Calculated properties

Compound	Space group	System	Functional	Remark	Result	measured
InS	-	sheet, on the lattice of InSe	SCAN	-	ionization energy 6.4 eV	-
TlNaI2	P4/mmm	-	RPBE	without LO-TO splitting	highest zone-center phonon 91 cm⁻¹	-
cesium hexafluorotitanate(IV)	P3̄m1	+1.5% biaxial strain in the (0001) plane	WC	-	energy relative to the unstrained cell 1.526 meV/atom; mean in-plane stress, positive in tension 0.861 GPa	-
thallium bismuth diselenide	R3̄m	-	r²SCAN	-	volume 30 Å³ per atom	-
Au₂PdSn	Fm3̄m	-	GGA-PBEsol	-	formation energy -0.2 eV per atom	-
Sr₂HfMnO₆	P4/mmm	-3% uniaxial strain along [001], other dimensions held	GGA-PBEsol	not the ground state	magnetic moment 0.3 μB per atom	-
Si₄GeC₃	P4̄3m	-2% biaxial strain in the (110) plane	GGA-PBE	doubtful	energy relative to the unstrained cell 12.25 meV/atom	-
stishovite (SiO2)	P42/mnm	-	AM05	-	volume 8 Å³ per atom	volume = 7.77 Å³/atom (300 K, diffraction)
Ga4N3Sb	P3m1	-	PET-OMat-S (machine-learned potential)	-	volume 17 Å³ per atom	-
PbSi₂C₂Sn	P3m1	-	GGA-PBE	doubtful: it includes the strain energy of another functional's geometry	formation energy 0.6 eV per atom	-
AsGaAl₂N₄	Pm	-	GGA-PBEsol	-	density 4.597 g/cm³; mean distance to the nearest neighbour 1.911 Å; lattice constant a 5.429 Å; lattice constant b 3.114 Å; lattice constant c 5.472 Å; β of the conventional cell 96.08 °	-
ZrTiO4	I-4m2	-1% biaxial strain in the (001) plane	rigid-ion Morse (force field)	-	lowest optical phonon at the zone centre (negative if imaginary) 217.9 cm⁻¹	-
Hf₂Zr₃TiN₆	P3m1	-	WC	-	calculated band gap 0.0 eV	-
Ti₄W₃IrSi₈	Pm	-	GGA-PBEsol	-	lattice constant a 5.956 Å; lattice constant b 3.966 Å; lattice constant c 9.566 Å; density 8.525 g/cm³; mean distance to the nearest neighbour 2.484 Å; β of the conventional cell 90.89 °	-
Fe₂CoGa	P4/mmm	-	GGA-PBE	-	volume 12 Å³ per atom	Fe2CoGa (Fm-3m): volume = 11.99 Å³/atom (diffraction)
FeCoB₂	Pmn2₁	+3% biaxial strain in the (001) plane	LDA	-	density of states within about 0.2 eV of the Fermi level 0.691 states/eV per atom; spin polarisation near the Fermi level -68.53 %; largest spin moment on one atom 1.076 μB	-